First-principles data

[DFT-r2SCAN] CuInSn6 in R-3, -1.2% uniaxial strain along [1-100]: lattice constant c = 15.24 angstrom, volumetric mass density = 7.130 g/cc, average distance from each atom to its closest neighbor = 2.705 angstrom, minimum distance from Cu to its nearest neighbors = 2.652 angstrom, largest Cu–ligand distance in the first coordination shell = 2.670 angstrom, mean strain normal to the load axis = 0.612 %
[DFT-r2SCAN] hexagonal Cu6Pt3NiSc6 in #174, under 6 GPa pressure (remark: doubtful): lattice constant c = 6.992 angstrom
[HSE06+D3] γ-gallium selenide in #160, +1% [11-20] uniaxial strain: lattice constant c = 24.43 angstrom, volumetric mass density = 4.915 g/cc, average distance from each atom to its closest neighbor = 2.453 angstrom, minimum distance from Se to its nearest neighbors = 2.457 angstrom, largest Se–ligand distance in the first coordination shell = 2.465 angstrom; vs observed: unstrained GaSe (3-layer polytype, R3m): a = 3.75, c = 24 Å; unstrained GaSe (hexagonal (lamellar)): density = 5.01 g/cm³
[DFT-PBEsol] rhombohedral Li3O2 in #166 (remark: doubtful): lattice constant c = 6.396 angstrom